Simulation summary

Zn3Mg2STe4 (space group R3m) (+1% (11-20) biaxial strain) was studied in DFT (PBEsol), where its atomic volume equals 28.1 Å³/atom.
LiGaSeS (space group I212121) was studied in B3LYP (remark: doubtful: it includes the strain energy of another functional's geometry), where its alloy formation enthalpy from the I-42d parent compounds LiGaS2 and LiGaSe2 equals 6.450 meV atom⁻¹.
Within hybrid DFT (HSE06), Pb2Hf2CGe3 (space group Pmm2) is found to have an atomic volume of 25.9 Å³/atom.
Within DFT (r2SCAN), stannite HgCu2SiTe4 (remark: without LO-TO splitting) is found to have an ω_max(Γ) of 351 cm⁻¹.
intermetallic W3Ta8Mo (space group Immm) was studied in EAM (force field), where its atomic volume equals 17.2 Å³/atom.
Measurements on unstrained PtS (P42/mmc) find a band gap of 0.64 eV (thermal gap). Within TPSSh, platinous sulfide (space group P42/m) (-4.5% uniaxial deformation along [110], cell otherwise fixed) is found to have a calculated band gap of 0.97 eV.
Within BLYP, BaAuCuGe2 (barium gold copper germanide) (space group I-4m2) is found to have a mean density of states in a window of roughly ±0.2 eV centred on E_F of 0.381 states/eV per atom.
When unstrained Bi2OS2 (P4/nmm) is measured, a = 3.961, c = 13.808 Å (powder XRD). Bi2OS2 (space group P4/nmm) (+1.5% biaxial strain in the (110) plane) was studied in HSE06+D3, where its a-axis length equals 3.948 angstrom, its c-axis lattice parameter equals 14.18 angstrom, its crystallographic density D_x equals 7.489 g/cc, its average nearest-neighbor distance equals 2.492 angstrom, its distance from sulfur to the closest atom in its first coordination shell equals 2.499 angstrom and its maximum distance from S to its first-shell neighbors equals 2.847 angstrom.
CoPdAs (cobalt palladium arsenide) (space group F-43m) was studied in hybrid DFT (HSE06) (remark: doubtful: a missing or small moment may come from starting with too little spin, or none), where its mean density of states in a window of roughly ±0.2 eV centred on E_F equals 0.387 states/eV per atom, its mean magnitude of the group velocity on the Fermi surface equals 4.410 10⁵ m/s, its modulus of rigidity (Hill average) equals 60.14 GPa, its Hill-averaged Young's modulus equals 161.8 GPa, its stiffness matrix element C11 equals 266.4 GPa and its stiffness matrix element C12 equals 128.3 GPa.
In2Ga2TeS5 (space group Cm) was studied in PBEsol+D3(BJ) (remark: doubtful: it includes the strain energy of another functional's geometry), where its alloy formation enthalpy from the Cmc21 parent compounds InGaS3 and InGaTe3 equals 13.42 meV atom⁻¹.
Within r2SCAN+D3(BJ), BaO3 (barium oxide) (space group Aea2) (under 2.5 GPa pressure) is found to have an atomic volume of 15.8 Å³/atom.
Cd3Zn2Se2Te3 (space group Imm2) (under 2 GPa pressure) was studied in DFT (r2SCAN) (remark: doubtful), where its static dielectric constant ε_0 equals 10.1.